{"formula": "tetragonal In₂LiNaSe₄", "sg": "I4̄", "xc": "PET-OMAD-S+D3(BJ) (machine-learned potential)", "lowest optical-branch frequency at the BZ center (negative for an imaginary mode) [1/cm]": 42.89}
{"formula": "tetragonal Al₃GaLa", "sg": "I4mm", "xc": "HSE06", "remark": "without LO-TO splitting", "ω_max(Γ) [1/cm]": 346}
{"formula": "CsCl-type rhodium aluminide", "case": "-1% biaxial strain parallel to (110)", "xc": "HSE06", "calculated E_gap [eV]": 0.00}
{"formula": "tetragonal lithia", "sg": "P4₂/mnm", "case": "-2.4% biaxial strain parallel to (110)", "xc": "PBEsol", "static k value": 7.3, "experiment": "unstrained Li2O (Fm-3m): static permittivity 8.8 (polycrystal, 298 K)"}
{"formula": "Ir", "sg": "R-3m", "xc": "r²SCAN", "ρλ figure of merit for basal-plane transport [10⁻¹⁶ Ω m²]": 4.311, "ρ_0λ along c [10⁻¹⁶ Ω m²]": 5.576}
{"formula": "tetragonal indium(III) phosphide", "sg": "P4₂/mnm", "xc": "r²SCAN", "remark": "without LO-TO splitting", "ω_max(Γ) [1/cm]": 348, "experiment": "InP (zinc blende (B3), F-43m): highest zone-centre phonon 306.9 cm⁻¹ (confocal micro-Raman)"}
{"formula": "orthorhombic ordered Cd₀.₂₅Zn₀.₇₅S", "sg": "Amm2", "case": "under biaxial strain of +1.6% in the (001) plane, other dimensions fixed", "xc": "LDA", "calculated E_gap [eV]": 1.52, "experiment": "Cd0.25Zn0.75S (alloy, P63mc): band gap 3.2 eV (film, optical absorption)"}
{"formula": "tetragonal Ga₂CuLiS₄", "sg": "I4̄", "xc": "r²SCAN", "calculated E_gap [eV]": 2.06}
{"formula": "NaH3N3C3O3Cl", "sg": "R3m", "xc": "PBEsol", "formation energy from the elements [eV atom⁻¹]": -0.90}
{"formula": "Y3LuZn2In2", "sg": "I4mm", "xc": "r²SCAN", "formation energy from the elements [eV atom⁻¹]": -0.51}
{"formula": "orthorhombic ordered W₀.₅Mo₀.₅Ru", "sg": "Pmmm", "xc": "HSE06", "transverse sound velocity v_t of the polycrystalline aggregate [km s⁻¹]": 2.964, "Debye temperature from elastic constants [K]": 406.7}
{"formula": "tetragonal NbCrBa₂SO₅", "sg": "I4mm", "xc": "HSE06", "remark": "not the ground state", "formation energy from the elements [eV atom⁻¹]": -2.51}
{"formula": "cubic Cu₄IrNb", "sg": "F4̄3m", "xc": "PBEsol", "remark": "without LO-TO splitting", "ω_max(Γ) [1/cm]": 399}
{"formula": "tetragonal germania", "case": "-1.5% biaxial strain parallel to (110)", "xc": "TPSSh", "calculated E_gap [eV]": 3.43, "experiment": "unstrained GeO2 (rutile, P42/mnm): band gap 4.6 eV (single crystal, spectroscopic ellipsometry)"}
{"formula": "Al6P5As", "sg": "C222", "xc": "PBEsol", "effective mass of electrons [m_e]": 0.31}
{"formula": "hexagonal Ca₂Li₂PAs", "sg": "P6̄m2", "xc": "HSE06", "remark": "doubtful: it includes the strain energy of another functional's geometry", "formation energy from the elements [eV atom⁻¹]": -1.13}